First-principles data

Crystal & Symmetry & Case & lab value & Functional & Result \\
\hline
LaPt & Cmcm & (010) surface, another cut & - & r²SCAN & work function 3.24 eV \\
cubic Sn$_3$P$_4$ & P-43m, No. 215 & - & - & r2SCAN+rVV10 & theoretical band gap 1.03 eV \\
trigonal Mg$_3$AsP & P3m1, No. 156 & - & - & r2SCAN+rVV10 & density 2.95 g/cm³; energy above competing phases 28 meV/atom; cohesive energy 3.18 eV/atom \\
orthorhombic ordered Rb$_{0.5}$K$_{0.5}$GaO$_2$ & Pbca, No. 61 & temperature: 300 & - & r2SCAN+rVV10 & mean lattice thermal conductivity with one isotope of each element at 300 K by the Boltzmann equation in r2SCAN 1.10 W/(m K); share of the heat-carrying phonons' scattering that is by four-phonon collisions at 300 K by the Boltzmann equation in r2SCAN 30.3 %; free path beyond which half of the heat is carried at 300 K by the Boltzmann equation in r2SCAN 5.5 nm \\
(H3O)Mn7FeO16 & P1 & element: O & - & r²SCAN & mean screening shift of O 1s 0.80 eV \\
tetragonal La$_2$MoO$_6$ & I4$_1$/acd, No. 142 & - & - & r²SCAN & shear modulus 48 GPa; Young's modulus 125 GPa \\
Ti8CN7 & Fm-3m & - & - & r²SCAN & energy of formation -1.84 eV/atom \\
orthorhombic CaB$_3$O$_5$(OH) & Pna2$_1$, No. 33 & - & - & r2SCAN, without spin-orbit coupling, over all directions & mean electron mass 0.68 m_e \\
tetragonal vanadium(IV) oxide (VO$_2$) & I4/m, No. 87 & - & VO2 (P21/c): density 4.65 g/cm³ (specific gravity) & r2SCAN+U & density 4.05 g/cm³; energy above competing phases 13 meV/atom \\
cubic Ga$_4$ON$_3$ & P-43m, No. 215 & - & - & r²SCAN & bulk modulus 166 GPa \\
trigonal Ta$_2$VMn$_3$ & P-3m1, No. 164 & - & - & r²SCAN & bulk modulus 252 GPa \\
tetragonal AgMg$_2$GaS$_4$ (101) surface & I-42m, No. 121 & - & - & r²SCAN & surface energy 0.65 J/m2 \\
rhombohedral Pb$_5$Cu$_2$Se$_6$ & R-3m, No. 166 & - & - & HSEsol & energy of formation -0.50 eV/atom \\
triclinic TaV$_2$O$_6$ & P1, No. 1 & - & - & r2SCAN+U & volume 11.4 Å³/atom \\
tetragonal BeGa$_2$GeN$_4$ & I-4, No. 82 & temperature: 300 & - & r²SCAN & lattice thermal conductivity in its best direction at 300 K by the Boltzmann equation in r2SCAN 76.96 W/(m K); mean lattice thermal conductivity with one isotope of each element at 300 K by the Boltzmann equation in r2SCAN 85.78 W/(m K); share of the heat-carrying phonons' scattering that is by four-phonon collisions at 300 K by the Boltzmann equation in r2SCAN 1.9 %; free path beyond which half of the heat is carried at 300 K by the Boltzmann equation in r2SCAN 219.0 nm; lattice thermal conductivity along a at 300 K by the Boltzmann equation in r2SCAN 76.96 W/(m K); lattice thermal conductivity along b at 300 K by the Boltzmann equation in r2SCAN 76.96 W/(m K) \\
monoclinic palladium diarsenide (PdAs$_2$) & C2/c, No. 15 & - & PdAs2 (Pa-3): volume 17.87 Å³/atom (diffraction) & HSEsol & volume 19.2 Å³/atom \\